Computed values

According to DFT-HSE06, a (110) film of MgNbCo2 (about 11 Å thick) has a magnetization M of 0.49 μ_B/atom.
At the DFT-r2SCAN level, rhombohedral bismuth gallium oxide (BiGaO<sub>3</sub>) in R-3 shows an a-axis lattice constant of 5.128 Å, a length of lattice vector c of 20.40 Å, a calculated density of 7.007 g/cm^3, an average nearest-neighbor distance ⟨d<sub>NN</sub>⟩ of 1.996 Å and a closest atom–atom distance of 1.974 Å.
At the MACE-MPA-0 (machine-learned potential) level, tetragonal intermetallic CoPtCuAl<sub>5</sub> in P4mm shows a bulk modulus of 128 GPa.
According to DFT-r2SCAN, a neutral native O interstitial (O<sub>i</sub>) in cubic barium lanthanum iron oxide (Ba<sub>2</sub>LaFeO<sub>6</sub>) in Fm-3m (supercell size: 30 atoms, reference: pure elements) (remark: not the ground state) has a ΔE<sub>f</sub> of 1.13 eV.
According to DFT-HSE06, cubic intermetallic MnCo<sub>2</sub>Al in Fm-3m has a density of states N(E) averaged over approximately E<sub>F</sub> ± 0.4 eV of 0.648 states/eV per atom, a spin polarization around the Fermi energy of -48.94 % and a largest local spin magnetic moment μ<sub>spin</sub> of 3.459 Bohr magnetons.
At the vdW-DF2 level, monoclinic AsSe<sub>2</sub> in C2/m (remark: doubtful: it includes the strain energy of another functional's geometry) shows a formation energy per atom of 0.07 eV atom⁻¹.
According to DFT-r2SCAN, monoclinic Rb<sub>6</sub>Tl<sub>3</sub>AsP<sub>2</sub> in C2 has a volume of 38.7 A^3/atom.
At the DFT-HSE06 level, orthorhombic cesium tin bromide (CsSn<sub>2</sub>Br<sub>5</sub>) in Fmmm shows a calculated largest E<sub>g</sub> near the Fermi energy of 3.183 eV and a calculated E<sub>LUMO</sub> − E<sub>HOMO</sub> of 3.183 eV. In the lab, CsSn2Br5 (I4/mcm) shows a band gap of 3.3 eV (powder, diffuse reflectance).